{"formula": "CaZn", "sg": "R-3m", "xc": "DFT (r2SCAN)", "density of states within about 0.4 eV of the Fermi energy [states/eV per atom]": 0.692}
{"formula": "cubic Nb₂VMo(110) slab", "sg": "Fm-3m, no. 225", "case": "6.7 Å thick", "xc": "GAM", "remark": "doubtful: it includes the strain energy of another functional's geometry", "E_surf [J m⁻²]": 2.89}
{"formula": "Cu8In", "sg": "I4/mmm", "case": "(100) surface, 7.8 Å film", "xc": "DFT (r2SCAN)", "average distance from each atom to its closest neighbor [Å]": 2.451, "film thickness (nucleus to nucleus) [Å]": 6.271, "minimum interatomic distance [Å]": 2.367}
{"formula": "Ti7MoCN3", "sg": "Cm", "xc": "DFT (LDA)", "density of states within about 0.4 eV of the Fermi energy [states/eV per atom]": 0.505}
{"formula": "Ga4PAs3", "sg": "P3m1", "case": "neutral P-on-As antisite (site 2 of 6), 48-atom cell, from the pure elements", "xc": "r²SCAN+D3(BJ)-ATM", "remark": "doubtful: it includes the strain energy of another functional's geometry", "formation enthalpy [eV]": -0.11}
{"formula": "hexagonal Hf₂ZrNbN₄(11-20) slab", "sg": "P-6m2, no. 187", "case": "6.2 Å thick", "xc": "r²SCAN+SOC", "remark": "doubtful: the average over energy may be far from the value at the Fermi level itself, and can even change the other way", "density of states within about 0.2 eV of the Fermi energy [states/eV per atom]": 0.368}
{"formula": "LiAuP2", "sg": "C2/m", "case": "(010) surface, 4.8 Å film", "xc": "DFT (r2SCAN)", "theoretical bandgap [eV]": 1.36}
{"formula": "low-cristobalite AlPO₄", "sg": "C222₁, no. 20", "case": "zinc-for-aluminum substitution, site fraction 1/4", "xc": "DFT (LDA)", "M_tot per cell [μ_B]": 0.996, "largest single-site spin moment (m_max) [μ_B]": 0.122}
{"formula": "tetragonal BaMnAlIn₂", "sg": "P4/mmm, no. 123", "xc": "PET-OMat-S (machine-learned potential)", "atomic volume [Å^3/atom]": 25.4}
{"formula": "tetragonal Ba₂Ag₃GaSn₄", "sg": "P-4m2, no. 115", "case": "indium-for-silver substitution (4-fold site), site fraction 1/12", "xc": "r²SCAN+SOC", "remark": "doubtful: it includes the strain energy of another functional's geometry", "substitution energy [eV]": -0.35}
{"formula": "tetragonal CsNa₂CuS₂(100) slab", "sg": "I4/mmm, no. 139", "case": "9.9 Å thick", "xc": "DFT (r2SCAN)", "remark": "doubtful: it includes the strain energy of another functional's geometry", "E_surf [J m⁻²]": 0.39}
{"formula": "ZrPtSSe3", "sg": "Cm", "case": "sheet, 2 layers", "xc": "r²SCAN+D3(BJ)", "remark": "doubtful", "electron affinity χ [eV]": 4.88}
{"formula": "orthorhombic GaAl₇As₈", "sg": "Amm2, no. 38", "case": "cadmium-for-aluminum substitution (site 4 of 4), site fraction 1/21", "xc": "hybrid DFT (HSE06)", "remark": "doubtful", "substitution energy [eV]": 2.00}
{"formula": "Mo3ReS6Se2", "sg": "Pmm2", "case": "neutral S vacancy (next to 2 Mo and 1 Re), 24-atom cell, from the pure elements", "xc": "MS1", "remark": "doubtful: it includes the strain energy of another functional's geometry", "formation enthalpy [eV]": 1.65}
{"formula": "orthorhombic Rh₃NiPt₃", "sg": "Cmcm, no. 63", "xc": "DFT (r2SCAN)", "remark": "doubtful", "enthalpy of formation [eV per atom]": -0.04}
{"formula": "GeS", "sg": "Amm2", "case": "Sb substituting for Ge (4-fold site), 1 in 12", "xc": "DFT (r2SCAN)", "density of states within about 0.4 eV of the Fermi energy [states/eV per atom]": 0.145}
{"formula": "monoclinic SnSi₈C", "sg": "Cm, no. 8", "case": "neutral vacancy on the silicon sublattice (site 7 of 8), 30-atom supercell", "xc": "BLYP", "density of states within about 0.4 eV of the Fermi energy [states/eV per atom]": 0.289}
{"formula": "Y3Pd2Si3", "sg": "P21/m", "case": "neutral Si vacancy (4-fold site), 32-atom cell, from the pure elements", "xc": "DFT-PBEsol", "formation enthalpy [eV]": 2.47}
{"formula": "orthorhombic Mg₃ZrAu₂(110) slab", "sg": "Pmc2₁, no. 26", "case": "8.1 Å thick", "xc": "hybrid DFT (HSE06)", "remark": "doubtful: it includes the strain energy of another functional's geometry", "E_surf [J m⁻²]": 1.18}
{"formula": "hexagonal In₃P₂As", "sg": "P6₃mc, no. 186", "case": "neutral vacancy on the phosphorus sublattice (site 1 of 2), 36-atom supercell", "xc": "DFT (r2SCAN)", "remark": "doubtful: the moment doesn't fit the electron count, so bands are partly filled on this k-mesh", "theoretical widest band gap in the vicinity of the Fermi level [eV]": 0.253, "theoretical ε(lowest unoccupied) − ε(highest occupied) [eV]": 0.000}
{"formula": "tetragonal ZrHg", "sg": "P4/mmm, no. 123", "case": "hafnium-for-zirconium substitution, site fraction 1/16", "xc": "PET-OMat-S (machine-learned potential)", "substitution energy [eV]": 0.30}
{"formula": "tetragonal ZrPd₁₄Au", "sg": "P4/mmm, no. 123", "xc": "hybrid DFT (HSE06)", "density of states within about 0.4 eV of the Fermi energy [states/eV per atom]": 0.810}
{"formula": "monoclinic Mo₃S₅Te", "sg": "Cm, no. 8", "xc": "r²SCAN+D3(BJ)", "average electron effective mass [m_e]": 0.67}
{"formula": "IrGe", "sg": "P213", "measured": "IrGe (Pnma): volume = 15.37 Å³/atom (diffraction)", "xc": "DFT (r2SCAN)", "atomic volume [Å^3/atom]": 14.6}
{"formula": "Pd3S2", "sg": "R32", "case": "(10-11) surface, 4.4 Å film", "xc": "TM", "theoretical bandgap [eV]": 0.00}
{"formula": "PtAg3", "case": "(010) film, about 8 Å thick ({110} on the underlying cubic axes), with Au for the outermost Ag", "xc": "DFT (r2SCAN)", "density of states within about 0.2 eV of the Fermi energy [states/eV per atom]": 0.257}
{"formula": "trigonal MgZn₂N₂(11-20) slab", "sg": "P-3m1, no. 164", "case": "6.6 Å thick", "xc": "PET-OMat-S (machine-learned potential)", "E_surf [J m⁻²]": 1.06}
{"formula": "Cu₂SnBr₆", "case": "neutral copper-on-tin antisite in a sheet, 36-atom supercell", "xc": "DFT-PBEsol", "M_tot per cell [μ_B]": 1, "largest single-site spin moment (m_max) [μ_B]": 0.370}
{"formula": "MgZrCo2", "sg": "Fm-3m", "case": "(110) surface, 6.5 Å film", "xc": "DFT (LDA)", "remark": "doubtful: it includes the strain energy of another functional's geometry", "E_surf [J m⁻²]": 2.06}
{"formula": "rhombohedral Ir₃Sn₄(10-11) slab", "sg": "R-3m, no. 166", "case": "3.6 Å thick", "xc": "hybrid DFT (HSE06)", "theoretical bandgap [eV]": 0.00}
{"formula": "B-V₂O₅", "sg": "C2/c, no. 15", "measured": "a = 11.964, b = 4.699, c = 5.325 Å (powder, on the paper's own axes)", "xc": "DFT (r2SCAN)", "unit cell dimension a [Å]": 11.85, "b-axis lattice constant [Å]": 4.646, "lattice parameter c [Å]": 5.343}
{"formula": "cubic Ba₂ZnSeO₆", "sg": "Fm-3m, no. 225", "xc": "MACE-MPA-0 (machine-learned potential)", "enthalpy of formation [eV per atom]": -1.86}